r2SCAN+D3(BJ) run on Ge4S5Se3 (space group Pm), on the lattice of Pt4S5Se3 finished: wavenumber of the lowest-lying optical phonon at the Brillouin zone centre (negative if imaginary) = 48.91 1/cm
DFT-r2SCAN run on As₂CsMg₄P (space group P4/mmm, No. 123) (remark: doubtful) finished: CBM effective mass = 0.36 m_0
r2SCAN-L run on Ba₂S₄Si (space group Ama2, No. 40) finished: theoretical minimum vertical band gap = 3.502 eV
DFT-r2SCAN run on Ga₂In₃N₅ (space group R3m, No. 160) (remark: doubtful: the gap is so narrow that the bands may be inverted) finished: CBM effective mass = 0.05 m_0
optB88-vdW run on MnP-type PdSi (space group Pnma, No. 62), (100) plane strained biaxially by -3.6%, remaining dimensions unchanged finished: electronic DOS in a window of about ±0.2 eV centered on the Fermi energy = 0.268 states/eV per atom
DFT-r2SCAN run on Ti3SbGa2N2 (space group P3m1) (remark: without LO-TO splitting) finished: maximum zone-center phonon frequency (no LO-TO splitting) = 592 1/cm
optB88-vdW run on AgSe₄Sr₂Y (space group P2/m, No. 10) finished: cell volume per atom = 27.5 Å³ per atom
DFT-HSE06 run on FeIr₂Ni (space group I4̄m2, No. 119) finished: E_form = -0.12 eV per atom
MVS run on BaO₃Sn (space group C2/m, No. 12) finished: theoretical energy gap = 3.17 eV; vs measured: BaO3Sn (perovskite, Pm-3m): band gap 3.1 eV
DFT-r2SCAN run on Hf2PdN (space group R3m) finished: in-plane ρλ product = 12.56 10⁻¹⁶ Ω m², c-axis resistivity–mean free path product = 42.64 10⁻¹⁶ Ω m²
DFT-r2SCAN run on Al₂As₂InSb (space group Pm, No. 6) (remark: without LO-TO splitting) finished: maximum zone-center phonon frequency (no LO-TO splitting) = 354 1/cm
DFT-PBEsol run on cubic perovskite KO₃Ta, strained +3.6% in shear between [110] and [001] (remark: without LO-TO splitting) finished: maximum zone-center phonon frequency (no LO-TO splitting) = 544 1/cm; vs measured: unstrained KO3Ta (cubic perovskite, Pm-3m): highest zone-centre phonon 838 cm⁻¹ (232 K, infrared reflectance)
PET-OMat-S (machine-learned potential) run on Co2P2SeS (space group P21) finished: E_form = -0.50 eV per atom
DFT-PBEsol run on WFe2Ni (space group P4/mmm) finished: electronic DOS in a window of about ±0.2 eV centered on the Fermi energy = 0.901 states/eV per atom, avg. Fermi velocity vF = 2.486 10⁵ m/s, spin polarization P close to the Fermi level = -27.12 %, G_Hill = 124.3 GPa, E_VRH = 317.7 GPa, elastic stiffness constant C11 = 392.4 GPa
BLYP run on La₃NSn (space group Pm3̄m, No. 221) finished: electronic DOS in a window of about ±0.4 eV centered on the Fermi energy = 0.769 states/eV per atom
DFT-HSE06 run on GaGeSb (space group P3̄m1, No. 164) finished: bulk modulus = 56 GPa
MACE-MPA-0 (machine-learned potential) run on Zr2NbAg (space group P4/mmm) finished: wavenumber of the lowest-lying optical phonon at the Brillouin zone centre (negative if imaginary) = 98.87 1/cm
DFT-r2SCAN run on Ag₂AuIn (space group P4/mmm, No. 123) finished: electronic DOS in a window of about ±0.2 eV centered on the Fermi energy = 0.272 states/eV per atom, avg. Fermi velocity vF = 12.39 10⁵ m/s, G_Hill = 21.08 GPa, E_VRH = 59.12 GPa, elastic stiffness constant C11 = 121.9 GPa, elastic stiffness constant C12 = 110.8 GPa
vdW-DF-C09 run on AlGaN₂ (space group R3m, No. 160), +0.8% equibiaxial strain in (0001) finished: cell volume per atom = 11.2 Å³ per atom
DFT-r2SCAN run on AlIn₂NP₂ (space group Cm, No. 8) finished: CBM effective mass = 0.10 m_0
PET-OMat-S+D3(BJ) (machine-learned potential) run on CdCl₆RbSb (space group P312, No. 149) finished: elastic stiffness constant C44 = 6.96 GPa, isotropic Poisson ratio (VRH) = 0.360, longitudinal sound speed in the polycrystalline material = 2.627 km/s, polycrystalline transverse sound velocity = 1.229 km/s, θD from the mean sound velocity = 129.8 K
DFT-PBEsol run on RuRhP (space group F-43m) (remark: without LO-TO splitting) finished: maximum zone-center phonon frequency (no LO-TO splitting) = 351 1/cm
PBE0 run on H₄S₃SeSr₂ (space group Cm, No. 8), under uniaxial strain of -2% in the [001] direction finished: theoretical minimum vertical band gap = 5.234 eV
DFT-PBEsol run on rock-salt CaO, -2% equibiaxial strain in (111) finished: energy difference ΔE with respect to the unstrained lattice = 9.113 meV/atom, mean biaxial stress (tension positive) = -5.225 GPa
DFT-PBEsol run on Ge₅Si₃ (space group R3m, No. 160) (remark: without LO-TO splitting) finished: maximum zone-center phonon frequency (no LO-TO splitting) = 469 1/cm
HSE06+D3(BJ) run on Re3S5Te (space group Cm) finished: electronic DOS in a window of about ±0.2 eV centered on the Fermi energy = 0.356 states/eV per atom
HSE12 run on Ga₃P₂Sb (space group Cm, No. 8), fixed Ga₃As₂Sb cell finished: theoretical energy gap = 0.57 eV; vs measured: Ga3P2Sb (alloy, F-43m): band gap 1.65 eV (film)
TPSSh run on InAl2PAs2 (space group Imm2) finished: theoretical energy gap = 2.12 eV
r2SCAN+rVV10 run on SSe₃TiW (space group P3m1, No. 156) (remark: without LO-TO splitting) finished: maximum zone-center phonon frequency (no LO-TO splitting) = 391 1/cm
PET-MAD-S 1.6 (machine-learned potential) run on trigonal BaSi2 (space group P-3m1) finished: cell volume per atom = 25.4 Å³ per atom; vs measured: volume 25.20 Å³/atom (diffraction)
DSH run on BaMg₂O₃ (space group Immm, No. 71) finished: theoretical minimum vertical band gap = 6.295 eV
DFT-HSE06 run on Cl₅CoFSn (space group P1, No. 1), at 2 GPa finished: cell volume per atom = 20.8 Å³ per atom